Calculated properties

Crystal, Space group, Case, Method, Remark, Result, lab value
Sc6Si, R-3, -, r2SCAN meta-GGA, -, ρ 2.89 g/cm^3; cohesive energy 4.17 eV/atom; N(EF) 0.303 per eV per atom, -
2H-MoSe2, P63/mmc, -, r2SCAN+rVV10, -, magnetization M 0.00 μB per atom, -
BaMn2Cr2F12, P-4m2, -, r2SCAN meta-GGA, -, cell volume per atom 15.2 Å3/atom, -
FeNiGe, P63/mmc, -, r2SCAN meta-GGA, -, B0 170 GPa, -
NaSrMgBiTe, P4/nmm, -, vdW-DF3-opt2, -, magnetization M 0.00 μB per atom, -
K2Ba4Fe4Sn3O17, R32, -, HSE06 hybrid DFT, -, cell volume per atom 16.6 Å3/atom, -
YScF6, P21/m, -, r2SCAN meta-GGA, -, theoretical band gap 6.53 eV, -
V2WO7, P21/c, -, r2SCAN+U+rVV10, the magnetic order is undecided, maximum local moment m_max 0.88 μB; min(E_non-FM) − EFM 0.0 meV per magnetic atom, -
Fe3(OH)9·H2O, P21, -, r2SCAN+U+rVV10, -, magnetization M 0.00 μB per atom, -
SrLaGaTcO6, P-43m, -, HSE06 hybrid DFT, -, heat of formation -2.49 eV/atom, -
BaCuFeO3, Cmce, -, r2SCAN+U, -, cell volume per atom 16.7 Å3/atom, -
Ag2TiO3, Cmc21, -, r2SCAN meta-GGA, -, cell volume per atom 14.7 Å3/atom, Ag2TiO3 (C2/c): volume 13.18 Å³/atom (diffraction)
Lu3B5O12, Pmna, -, r2SCAN meta-GGA, -, cell volume per atom 9.1 Å3/atom, -
Cu2FeSc2RhO7, R3m, -, r2SCAN+U, -, magnetization allowing for noncollinear spins 0.00 T; net moment per magnetic atom from an unconstrained noncollinear calculation 0.00 μB, -
FePt, Imma, -, r2SCAN meta-GGA, -, maximum local moment m_max 3.31 μB; μ_0M_s 1.48 T; absolute DOS spin polarization at EF 50 %; min(E_non-FM) − EFM 44 meV per magnetic atom, "FePt (CuAuI type, P4/mmm): ordered moment 2.8 μB (for Fe, 300 K, ordered, moment parallel to c, neutron diffraction); FePt (L1_0, P4/mmm): saturation magnetisation 1.433 T (approximate)"
BaMg2In2N4, I41/a, -, r2SCAN meta-GGA, -, ρ 5.67 g/cm^3; energy relative to competing phases 24 meV atom⁻¹; cohesive energy 3.85 eV/atom, -
CaZnHf2N4, C2/m, -, r2SCAN meta-GGA, -, cell volume per atom 12.7 Å3/atom, -
Sn2OS3, P2/m, -, r2SCAN+rVV10, -, ρ 4.78 g/cm^3; energy relative to competing phases 56 meV atom⁻¹; cohesive energy 3.99 eV/atom, -
LaV3O6, P212121, -, r2SCAN+U, -, heat of formation -2.86 eV/atom, -
Zr2S5, C2/m, -, r2SCAN+rVV10, -, heat of formation -1.58 eV/atom, -
FeGa2S5, Pmn21, -, r2SCAN+rVV10, -, heat of formation -0.65 eV/atom, -
NbMn4Rh3, P-6m2, -, r2SCAN meta-GGA, -, ρ 8.91 g/cm^3; energy relative to competing phases 142 meV atom⁻¹; cohesive energy 4.72 eV/atom; N(EF) 0.46 per eV per atom, -
ScCd2Sn, P4/mmm, -, r2SCAN+rVV10, -, ρ 7.55 g/cm^3; energy relative to competing phases -17 meV atom⁻¹; cohesive energy 2.97 eV/atom; N(EF) 0.31 per eV per atom, -
MnGeO4, I41md, transition: Néel, r2SCAN fit to orders, -, Weiss temperature θ from a fit to spin-configuration energies -136 K, -
wurtzite GaN, P63mc, -, r2SCAN+rVV10, -, magnetization M 0.00 μB per atom, -
La3AcAl4O12, I4/mmm, -, HSE06 hybrid DFT, -, heat of formation -3.43 eV/atom, -
CuFeTeS, P3m1, -, r2SCAN meta-GGA, -, theoretical band gap 0.00 eV, -
SrSbS2F, Pnma, -, HSE06+D3, -, theoretical band gap 0.73 eV, -
Ti8RuCu2Te, C2/m, -, HSE06+D3, -, heat of formation -0.34 eV/atom, -
Ti4Mo2Fe7, R-3m, -, r2SCAN meta-GGA, -, G-modulus 87 GPa; Young modulus 221 GPa, -
Ba2LaNb5O15, P4/mbm, -, r2SCAN meta-GGA, -, ρ 5.88 g/cm^3; energy relative to competing phases 5 meV atom⁻¹; cohesive energy 6.76 eV/atom; N(EF) 0.15 per eV per atom, -
Ti2RuO, Cmcm, -, r2SCAN meta-GGA, -, ρ 6.89 g/cm^3; cohesive energy 6.29 eV/atom; N(EF) 0.451 per eV per atom, -